Calculated properties

Ge3C [P6_3mc, No. 186], neutral Ge vacancy (V_{Ge}) (next to 1 C), 32-atom cell by PBE+D3 (remark: doubtful) → electronic DOS in a window of about ±0.4 eV centered on the Fermi energy 0.197 states/eV per atom
LiAl [R-3m, No. 166], under +2% of biaxial strain in the (111) plane by r2SCAN+D3(BJ) → electronic DOS in a window of about ±0.4 eV centered on the Fermi energy 0.139 states/eV per atom
TaNb2N3 [P-62m] by PBEsol → electronic DOS in a window of about ±0.4 eV centered on the Fermi energy 0.105 states/eV per atom
HfTiN [Cmmm, No. 65] by WC → electronic DOS in a window of about ±0.4 eV centered on the Fermi energy 0.471 states/eV per atom
LiCuZr4S8 [I-4m2], neutral S vacancy (next to 1 Li and 3 Zr), 28-atom cell by r2SCAN (remark: doubtful: the average over energy may be far from the value at the Fermi level itself, and can even change the other way) → electronic DOS in a window of about ±0.4 eV centered on the Fermi energy 0.424 states/eV per atom
α-WC, B dopant on a C site (B_{C}), under -1.5% of biaxial strain in the (0001) plane, 1 in 18 by PBEsol → electronic DOS in a window of about ±0.4 eV centered on the Fermi energy 0.195 states/eV per atom
WTiO4 [P2_1/c, No. 14] by optB88-vdW → electronic DOS in a window of about ±0.4 eV centered on the Fermi energy 0.553 states/eV per atom
Ba2TaSnO6 [Fm-3m, No. 225] by WC → electronic DOS in a window of about ±0.4 eV centered on the Fermi energy 0.174 states/eV per atom
ScTaGe4 [F222, No. 22] by PBE → electronic DOS in a window of about ±0.4 eV centered on the Fermi energy 0.367 states/eV per atom
Hf3Sb [P6_3/mmc, No. 194], Ga dopant on a Sb site (Ga_{Sb}), 1 in 6 by LDA → electronic DOS in a window of about ±0.4 eV centered on the Fermi energy 0.945 states/eV per atom
In3NAs2 [P3m1, No. 156], S dopant on a N site (S_{N}), 1 in 4 by r2SCAN → electronic DOS in a window of about ±0.4 eV centered on the Fermi energy 0.094 states/eV per atom
PtPdZn2 [Pmmm] by PBEsol → electronic DOS in a window of about ±0.4 eV centered on the Fermi energy 0.208 states/eV per atom
LiPd7 [Fm-3m] by WC (remark: doubtful) → electronic DOS in a window of about ±0.4 eV centered on the Fermi energy 1.155 states/eV per atom
ordered Zr0.25Ti0.75N [Pm-3m, No. 221], Mo dopant on a Zr site (Mo_{Zr}), 1 in 4 by LAK → electronic DOS in a window of about ±0.4 eV centered on the Fermi energy 0.428 states/eV per atom
La3InC [Pm-3m, No. 221] by PBEsol → electronic DOS in a window of about ±0.4 eV centered on the Fermi energy 0.736 states/eV per atom
WC-type HfS by PBE → electronic DOS in a window of about ±0.4 eV centered on the Fermi energy 0.118 states/eV per atom
MoN [P6_3/mmc, No. 194], neutral H at an interstitial site (H_{i}), 32-atom cell by r2SCAN → electronic DOS in a window of about ±0.4 eV centered on the Fermi energy 0.389 states/eV per atom
ZnZr2 [Fmmm] by PBE+D2 → electronic DOS in a window of about ±0.4 eV centered on the Fermi energy 0.934 states/eV per atom
Hg3Li [P6_3/mmc, No. 194], neutral Hg vacancy (V_{Hg}), 24-atom cell by r2SCAN+SOC → electronic DOS in a window of about ±0.4 eV centered on the Fermi energy 0.310 states/eV per atom
CaCo2P2 [I4/mmm, No. 139] by PBE → electronic DOS in a window of about ±0.4 eV centered on the Fermi energy 0.597 states/eV per atom, DOS spin polarization near EF 13.70 %, max. atomic spin moment ms 0.564 μ_B [measured: ordered moment = 0.35 μB (single crystal, for Co, 4.2 K, zero-field 59Co NMR)]
Hf4TiC5 [C2/m], Nb substituting for Hf (site 2 of 2), 1 in 12 by r2SCAN+SOC → electronic DOS in a window of about ±0.4 eV centered on the Fermi energy 0.148 states/eV per atom
Ti3NbN4 [Cmmm], C substituting for N (next to 1 Nb and 5 Ti), 6.25% C by r2SCAN → electronic DOS in a window of about ±0.4 eV centered on the Fermi energy 0.412 states/eV per atom
NiCuAl2 [P4/mmm], Pt substituting for Cu, 12.5% Pt by PBE → electronic DOS in a window of about ±0.4 eV centered on the Fermi energy 0.263 states/eV per atom
ordered Sn0.5Ge0.5 [P-3m1, No. 164], neutral Ge self-interstitial (Ge_{i}), 36-atom cell by LDA → electronic DOS in a window of about ±0.4 eV centered on the Fermi energy 0.461 states/eV per atom